Computed values

We ran r²SCAN on Rb2HgPdF6 (space group P4/mbm) and found that its average volume per atom is 17.0 Å³ per atom.
We ran r²SCAN on CuFe(CN)$_3$ (space group P$\bar{1}$, triclinic) and found that its average volume per atom is 15.9 Å³ per atom.
We ran r²SCAN on NaCdF$_3$ (space group R3c, rhombohedral) and found that its average volume per atom is 14.2 Å³ per atom.
We ran r²SCAN on Cs$_2$BaCdF$_6$ (space group Fm$\bar{3}$m, cubic) (nonmagnetic calculation) and found that its average volume per atom is 21.4 Å³ per atom.
We ran r²SCAN on Mn4SnSb3 (space group P63/mmc) and found that its average volume per atom is 21.4 Å³ per atom.
We ran HSE06 on Hf3Ta2O11 (space group Pnna) and found that its average volume per atom is 12.2 Å³ per atom.
When PbO (P4/nmm) is measured, the volume is 19.68 Å³/atom (77 K, diffraction). We ran r2SCAN+rVV10 on PbO (lead monoxide) (space group Pnma, orthorhombic) and found that its average volume per atom is 18.8 Å³ per atom.
When K$_2$LiCoCl$_6$ (space group Fm$\bar{3}$m, cubic) is calculated with r2SCAN+rVV10, the average volume per atom is 21.7 Å³ per atom.